DFT results

Ti2ZnPb (space group P4/mmm), with the lattice vectors of Ti2ZnGa by r²SCAN+rVV10 -> density of states within about 0.2 eV of the Fermi energy 0.562 states/eV per atom, mean Fermi speed 4.526 10⁵ m/s
GaGeAs (space group R-3m) by optPBE-vdW -> density of states within about 0.2 eV of the Fermi energy 0.034 states/eV per atom
YScHf (space group I4mm) by optB88-vdW -> density of states within about 0.2 eV of the Fermi energy 1.540 states/eV per atom, mean Fermi speed 2.281 10⁵ m/s
SnSeTe (space group P-3m1), (0001)-plane biaxial strain: +3% by LDA (VWN) (remark: doubtful) -> density of states within about 0.2 eV of the Fermi energy 0.736 states/eV per atom
AgCu2 (space group Immm) by LDA -> density of states within about 0.2 eV of the Fermi energy 0.273 states/eV per atom, mean Fermi speed 10.75 10⁵ m/s, intraband plasma frequency ωp (isotropic average) 8.647 eV, direction-averaged ρλ 7.578 10⁻¹⁶ Ω m²
MgZrCuAg (space group F-43m), on the lattice of MgZrAuAg by TM -> density of states within about 0.2 eV of the Fermi energy 0.514 states/eV per atom, mean Fermi speed 4.474 10⁵ m/s
Ti2RuAl5 (space group Cmmm) by MS2 -> density of states within about 0.2 eV of the Fermi energy 0.626 states/eV per atom
Y4ZnSi3 (space group P4/mmm) by BLYP -> density of states within about 0.2 eV of the Fermi energy 0.822 states/eV per atom
V5Ge (space group Cmmm) by r2SCAN -> density of states within about 0.2 eV of the Fermi energy 0.817 states/eV per atom, intraband plasma frequency ωp (isotropic average) 3.162 eV, direction-averaged ρλ 14.96 10⁻¹⁶ Ω m²
ordered W0.25Mo0.75N (space group P-3m1) by optB88-vdW -> density of states within about 0.2 eV of the Fermi energy 0.388 states/eV per atom
α-FeSi2 by LDA -> density of states within about 0.2 eV of the Fermi energy 0.383 states/eV per atom, mean Fermi speed 2.456 10⁵ m/s
Ti2NbSi3 (space group P-6m2), on the lattice of Ti2NbAl3 by HSE06 -> density of states within about 0.2 eV of the Fermi energy 0.378 states/eV per atom
L12 CoPt3 by r²SCAN+rVV10 (remark: doubtful: the run may have ended in a false, metastable or unconverged electronic or spin state) -> density of states within about 0.2 eV of the Fermi energy 1.363 states/eV per atom, mean Fermi speed 3.086 10⁵ m/s, electron spin polarization in an energy window around EF -53.74 %, max. atomic spin moment ms 2.245 μ_B [measured: ordered moment 1.64 μB (for Co, polarized neutron diffraction)]
Zr2GaP (space group R-3m) by PBEsol -> density of states within about 0.2 eV of the Fermi energy 0.348 states/eV per atom, mean Fermi speed 3.426 10⁵ m/s, GH 41.40 GPa, modulus of elasticity (Hill average) 111.8 GPa, c11 189.7 GPa, c12 83.08 GPa
GaSnSb (space group P-3m1), uniaxially strained by -1.5% along [1-100] by r2SCAN -> density of states within about 0.2 eV of the Fermi energy 0.018 states/eV per atom, E_strain 1.564 meV atom⁻¹, uniaxial stress (tension positive) -1.065 GPa
VMo2CrO6 (space group R3), under 8 GPa pressure by LDA -> density of states within about 0.2 eV of the Fermi energy 0.425 states/eV per atom
Zr6PtIn (space group Pm-3) by vdW-DF-cx -> density of states within about 0.2 eV of the Fermi energy 1.143 states/eV per atom
TaSi (space group I41md) by PBEsol+SOC -> density of states within about 0.2 eV of the Fermi energy 0.792 states/eV per atom, mean Fermi speed 2.390 10⁵ m/s
ordered Hf0.25Ti0.75P (space group Pm-3m) by r²SCAN+rVV10+SOC -> density of states within about 0.2 eV of the Fermi energy 0.588 states/eV per atom
V3Fe (space group Pm-3n), (001)-plane biaxial strain: -0.75% by r2SCAN -> density of states within about 0.2 eV of the Fermi energy 0.752 states/eV per atom, E_strain 2.092 meV atom⁻¹, mean in-plane stress σ∥ (positive = tensile) -3.730 GPa
ordered Hf0.5Zr0.5Ni2B2 (space group Cmmm), sheared by +3.6% between the [001] and [010] axes by GAM -> density of states within about 0.2 eV of the Fermi energy 0.535 states/eV per atom, E_strain 8.937 meV atom⁻¹, shear stress 8.037 GPa
ordered Sn0.5Si0.125Ge0.375 (space group R3m) by LDA -> density of states within about 0.2 eV of the Fermi energy 0.096 states/eV per atom
ordered HgS0.25Se0.75 (space group Pmmm) by r2SCAN (remark: doubtful) -> density of states within about 0.2 eV of the Fermi energy 0.432 states/eV per atom
211 MAX phase V2AlC, uniaxially strained by -3% along [11-20] by PBEsol -> density of states within about 0.2 eV of the Fermi energy 0.541 states/eV per atom, E_strain 11.37 meV atom⁻¹, uniaxial stress (tension positive) -10.32 GPa
TaVAsP (space group Imm2) by rSCAN -> density of states within about 0.2 eV of the Fermi energy 0.201 states/eV per atom, mean Fermi speed 2.818 10⁵ m/s
Ag5Cu3 (space group P4/mmm), uniaxially strained by -0.75% along [110] by PBEsol -> density of states within about 0.2 eV of the Fermi energy 0.273 states/eV per atom, E_strain 0.165 meV atom⁻¹, uniaxial stress (tension positive) -0.652 GPa
C15 NbCr2 (space group Fd-3m) by WC -> density of states within about 0.2 eV of the Fermi energy 1.175 states/eV per atom
YZrSn4 (space group F-43m) by LDA -> density of states within about 0.2 eV of the Fermi energy 1.118 states/eV per atom
rock-salt HfC (space group Fm-3m), (111)-plane biaxial strain: +2% by r2SCAN -> density of states within about 0.2 eV of the Fermi energy 0.126 states/eV per atom, E_strain 16.92 meV atom⁻¹, mean in-plane stress σ∥ (positive = tensile) 10.49 GPa
Mo4W5 (space group P-3m1), with the lattice vectors of Ta4W5 by HSE06 -> density of states within about 0.2 eV of the Fermi energy 0.346 states/eV per atom
SrNi2As2 (space group I4/mmm), (100) in-plane biaxial strain of +3%, no out-of-plane cell relaxation by optB88-vdW -> density of states within about 0.2 eV of the Fermi energy 0.662 states/eV per atom, E_strain 15.28 meV atom⁻¹, mean in-plane stress σ∥ (positive = tensile) 4.193 GPa
HfTaNbSi6 (space group P2) by HSE06 -> density of states within about 0.2 eV of the Fermi energy 0.179 states/eV per atom